Computed values

DFT (PBEsol) gives ordered RuGe0.75Si0.25 (space group R3, #146) (remark: without LO-TO splitting) a highest zone-center phonon of 413 cm⁻¹.

DFT (PBEsol) predicts that O9Pb3Ti2Zr (space group P4/mmm, #123) has an electron effective mass of 0.71 electron masses.

AM05 predicts that FeNaO2 (space group C2/m, #12) (under biaxial strain of -1% in the (001) plane) has a volume of 10 Å³ per atom. Experimentally, unstrained FeNaO2 (Pna21) has a volume of 13.60 Å³/atom (diffraction).

r2SCAN meta-GGA gives As3SbTa5 (space group Cm, #8) (under biaxial strain of -1% in the (001) plane) a density of states within about 0.2 eV of the Fermi level of 0.298 states/eV per atom.

DFT-LDA predicts that Pb4SSeTe2 (space group R3m) (+3% biaxial strain in the (0001) plane, other dimensions held) has a hole mass (harmonic mean over directions) of 0.117 m_e, an energy relative to the unstrained cell of 18.30 meV/atom and a mean in-plane stress, positive in tension of 3.224 GPa.

DFT (PBEsol) predicts that Cl3CoNa (space group Cmcm, #63) (under biaxial strain of +1.6% in the (001) plane) has a magnetic moment of 0.6 μB per atom.

MACE-MPA-0 (machine-learned potential) predicts that NV (space group Fm-3m, #225) has a longitudinal speed of sound in a polycrystal of 8.060 km/s, a transverse speed of sound in a polycrystal of 3.832 km/s and an elastic Debye temperature of 630.8 K. In the lab, it shows a Debye temperature of 420 K (calorimetric).

MACE-MPA-0 (machine-learned potential) gives LaO3Sc (space group C2/m, #12) a bulk modulus of 109 GPa.

r2SCAN meta-GGA predicts that Ge3Si2Sn (space group I-4m2, #119) has a lowest optical phonon at the zone centre (negative if imaginary) of 69.71 cm⁻¹.

PBE0 gives HfO4Sn (space group Cmmm, #65) (in the unit cell of SnGeO4) a calculated smallest direct gap of 5.817 eV.

SevenNet-l3i5 (machine-learned potential) predicts that HfMnO6Sr2 (space group P4/mmm, #123) (at 5 gigapascals) (remark: not the ground state) has a volume of 13 Å³ per atom.

DFT (PBEsol) gives SZn (space group P63mc, #186) (+1.6% equibiaxial strain in (11-20), other strain components zero) an energy relative to the unstrained cell of 4.783 meV/atom and a mean in-plane stress, positive in tension of 2.741 GPa.